## BaMgInGe2 (barium magnesium indium germanide) [I-4m2, No. 119]
r²SCAN results
shear modulus: 26.0 GPa
Young's modulus: 66.0 GPa
Poisson ratio: 0.27
density: 5.47 g/cm³
hydrostatic bulk modulus: 47.7 GPa
universal anisotropy index: 0.36

## RbFe2Te3 (rubidium iron telluride) [Cmcm, No. 63]
r²SCAN+rVV10 results
shear modulus: 10.0 GPa
Young's modulus: 25.7 GPa
Poisson ratio: 0.28
density: 5.11 g/cm³
hydrostatic bulk modulus: 19.4 GPa
universal anisotropy index: 1.2

## scheelite VDyO4
r²SCAN results
shear modulus: 66.4 GPa
Young's modulus: 175 GPa
Poisson ratio: 0.32
density: 6.54 g/cm³
hydrostatic bulk modulus: 161 GPa
universal anisotropy index: 0.41
measured: bulk modulus = 153 GPa (powder, high-pressure XRD in boron nitride)

## Ba2Sr5B4S13 [C2/c]
r²SCAN results
shear modulus: 21.8 GPa
Young's modulus: 54.9 GPa
Poisson ratio: 0.26
density: 3.39 g/cm³
hydrostatic bulk modulus: 38.2 GPa
universal anisotropy index: 0.12

## Na6PbBr8 [Fm-3m]
r²SCAN+rVV10 results
shear modulus: 12.0 GPa
Young's modulus: 30.0 GPa
Poisson ratio: 0.25
density: 3.92 g/cm³
hydrostatic bulk modulus: 20.1 GPa
universal anisotropy index: 0.42

## YMg5Pd6 [P2/m]
r²SCAN results
shear modulus: 23.8 GPa
Young's modulus: 66.1 GPa
Poisson ratio: 0.39
density: 7.00 g/cm³
hydrostatic bulk modulus: 99.2 GPa
universal anisotropy index: 6.3

## TaVB2 (tantalum vanadium boride) [Amm2, No. 38]
r²SCAN results
shear modulus: 230 GPa
Young's modulus: 547 GPa
Poisson ratio: 0.19
density: 10.4 g/cm³
hydrostatic bulk modulus: 290 GPa
universal anisotropy index: 0.09

## BaMg2P2 (barium magnesium phosphide) [I4/mmm, No. 139]
r²SCAN results
shear modulus: 25.5 GPa
Young's modulus: 65.1 GPa
Poisson ratio: 0.28
density: 3.41 g/cm³
hydrostatic bulk modulus: 47.9 GPa
universal anisotropy index: 1.9

## Ba-Zn-Sn compound Ba3Zn4Sn4 [Immm, No. 71]
r²SCAN results
shear modulus: 29.3 GPa
Young's modulus: 71.7 GPa
Poisson ratio: 0.22
density: 6.01 g/cm³
hydrostatic bulk modulus: 42.3 GPa
universal anisotropy index: 0.15

## Ba2LuInSe5 [Cmc21]
r²SCAN+rVV10 results
shear modulus: 23.7 GPa
Young's modulus: 59.6 GPa
Poisson ratio: 0.26
density: 6.04 g/cm³
hydrostatic bulk modulus: 40.3 GPa
universal anisotropy index: 0.44

## BOS [P1, No. 1]
r²SCAN+rVV10 results
shear modulus: 18.3 GPa
Young's modulus: 46.8 GPa
Poisson ratio: 0.28
density: 2.22 g/cm³
hydrostatic bulk modulus: 15.0 GPa
universal anisotropy index: 43

## MnPd5Zn4 [P4/mmm]
r²SCAN results
shear modulus: 64.7 GPa
Young's modulus: 171 GPa
Poisson ratio: 0.32
density: 9.99 g/cm³
hydrostatic bulk modulus: 157 GPa
universal anisotropy index: 0.78

## In3SeS3 [I-43m, No. 217]
r²SCAN results
shear modulus: 28.1 GPa
Young's modulus: 71.7 GPa
Poisson ratio: 0.28
density: 5.30 g/cm³
hydrostatic bulk modulus: 53.5 GPa
universal anisotropy index: 0.00

## Ca-Pd-Ag compound Ca3Pd2Ag [P4/mmm, No. 123]
r²SCAN results
shear modulus: 24.4 GPa
Young's modulus: 63.4 GPa
Poisson ratio: 0.30
density: 5.38 g/cm³
hydrostatic bulk modulus: 52.7 GPa
universal anisotropy index: 0.01

## CrMnCoSi (chromium manganese cobalt silicide) [F-43m, No. 216]
r²SCAN results
shear modulus: 105 GPa
Young's modulus: 260 GPa
Poisson ratio: 0.24
density: 7.21 g/cm³
hydrostatic bulk modulus: 164 GPa
universal anisotropy index: 0.79

## Sr5Si2N6 [C2/m, No. 12]
r²SCAN results
shear modulus: 36.1 GPa
Young's modulus: 94.9 GPa
Poisson ratio: 0.32
density: 4.47 g/cm³
hydrostatic bulk modulus: 84.0 GPa
universal anisotropy index: 1.2